First-principles data

With LDA, we obtain for tetragonal As₂CaFeNi in I4̄m2 (remark: not the ground state) a net magnetization of 0.3 μ_B/atom. Measurements on As2CaFeNi (alloy, I4/mmm) find a saturation moment per atom of 0.04 μB (1.8 K, SQUID magnetization isotherm).
With HSEsol, we obtain for a (100) slab of orthorhombic Fe₂Pt₃ in Fdd2 (6.9 Å thin film) a net magnetization of 1.6 μ_B/atom.